Crystal; Space group; Case; lab value; Theory; Remark; Result
CaPtSn; P-62m, no. 189; (10-10) surface, 19.1 Å thin film; -; r2SCAN; -; calculated E_g 0.00 eV
CN2O3Ti6; C2/m, no. 12; (1 0 0) surface, 12.8 Å thin film; -; r2SCAN; -; "average nearest-neighbour interatomic distance 2.080 angstrom; slab thickness between the outermost nuclei 10.95 angstrom; shortest interatomic distance 2.021 angstrom"
InGaAlAs3; C2; -; -; PBEsol+D3(BJ); -; "calculated largest gap near E_F 0.513 eV; calculated gap between the highest occupied and lowest unoccupied levels 0.513 eV"
monoclinic CsRbAuP; P2_1/m, monoclinic; K-for-Rb substitution, 1 of 8 replaced; -; LDA; -; "calculated largest gap near E_F 0.720 eV; calculated gap between the highest occupied and lowest unoccupied levels 0.720 eV"
Cs2PdS2; Immm, no. 71; P_S, 1 in every 14 substituted; -; PBE0; -; "calculated largest gap near E_F 1.972 eV; calculated gap between the highest occupied and lowest unoccupied levels 1.972 eV; total spin magnetic moment of the cell 1 μB; maximum local spin moment 0.287 μB"
wolframite-type NiO4W; -; H_O (next to 1 Ni and 2 W), with 12.5% hydrogen; NiO4W (P2/c): optical gap = 3.0 eV (from a Tauc plot that assumes an indirect gap, at room temperature, by optical absorption, on a platelet of compacted powder); r2SCANh; not the ground state; "calculated largest gap near E_F 1.773 eV; total spin magnetic moment of the cell 3 μB; maximum local spin moment 1.687 μB"
Cu4Zn2SiGeS4Te4; Amm2; -; -; r2SCAN; -; alloy formation enthalpy from the Fmm2 parent compounds Cu2ZnGeS2Te2 and Cu2ZnSiS2Te2 0.829 meV/atom
C4Ti3W; I4/mmm, no. 139; (1 0 0) surface, 10.7 Å thin film; -; r2SCAN+SOC; -; density of electronic states g(E) within roughly 0.2 eV on either side of the Fermi level 0.274 states/eV per atom
B2 CoFe; -; Ag_Fe, 1 in every 16 substituted; -; r2SCAN; -; "density of electronic states g(E) within roughly 0.4 eV on either side of the Fermi level 0.318 states/eV per atom; spin polarisation in the vicinity of the Fermi level -12.66 %; total spin magnetic moment of the cell 72.41 μB; maximum local spin moment 3.082 μB"
LiCd2GaSe4; I-4; -; -; r2SCAN; -; "unit-cell edge length a 5.907 angstrom; unit-cell parameter c 11.84 angstrom"
Ir7Zr; Fm-3m, no. 225; H_i⁰, 32-atom supercell, Ir-rich conditions; -; optB88-vdW; doubtful: it includes the strain energy of another functional's geometry; defect formation energy 0.98 eV
AgAlMg6; I4/mmm, no. 139; (1 0 0) surface, 8.9 Å thin film; -; PBEsol; -; workfunction 3.77 eV
CaRhSn2; Cmcm; (001) surface, 14.9 Å film; -; PBEsol; doubtful; density of electronic states g(E) within roughly 0.2 eV on either side of the Fermi level 0.451 states/eV per atom
Ca2MnO4; Pbam, no. 55; -; -; PBEsol; -; net magnetic moment μ 0.43 Bohr magnetons per atom
Al5HfIr; P4/mmm, no. 123; Hf_Ir⁰, 56 atoms/cell; -; r2SCAN; -; density of electronic states g(E) within roughly 0.4 eV on either side of the Fermi level 0.348 states/eV per atom
Ge2Pd2Tb; I4/mmm, no. 139; -; -; PET-OMat-S (machine-learned potential); -; atomic volume 18.6 Å^3/atom